First-principles data

Calculations on Ni3CuN in Pm-3m with r2SCAN yield a density ρ of 8.325 g/cm3, a mean distance to the closest neighbouring atom of 2.002 Å, a unit-cell edge length a of 3.699 Å and an average Ni-site bond length (2 nearest neighbors) of 1.849 Å. In experiments on it, a = 3.742 Å (polycrystal).
With PET-OMAD-S (machine-learned potential), we obtain for Al3P2As in Pmn2_1, #31 a G_Hill of 40.26 GPa, a VRH Young's modulus of 103.0 GPa, a Voigt-Reuss-Hill Poisson ratio ν_VRH of 0.279, a theoretical Vickers hardness (H_v, empirical model) of 6.080 GPa, an aggregate compressional wave velocity V_P of 6.803 km/s and a polycrystalline transverse sound velocity of 3.766 km/s.
With SevenNet-0 (machine-learned potential), we obtain for PbTi2SnO6 in Amm2, #38 a lowest zone-center optical phonon frequency (negative if imaginary) of 53.99 1/cm.
Calculations on GeSi2 in Imma, #74 (at 6 GPa) with N12-SX yield a calculated E_g (direct) of 1.601 eV.
With DD-RSH-CAM, we obtain for C2ClNO in P-1 (at 1.5 GPa) a calculated E_g of 7.12 eV.
Calculations on W3N2 in R-3m with SevenNet-0 (machine-learned potential) yield an enthalpy of formation of -0.21 eV per atom.
With LDA, we obtain for MgHfRuAu in F-43m, #216 an electronic density of states near the Fermi level (within about 0.2 eV) of 0.543 states/eV per atom and a mean carrier speed at the Fermi energy of 5.466 10⁵ m/s.
Calculations on zinc-blende CdTe in F-43m (at 4 GPa) with HSE06 yield a calculated E_g of 1.81 eV. As measured, CdTe (sphalerite, F-43m) at ambient pressure has a band gap of 1.5 eV (at Γ).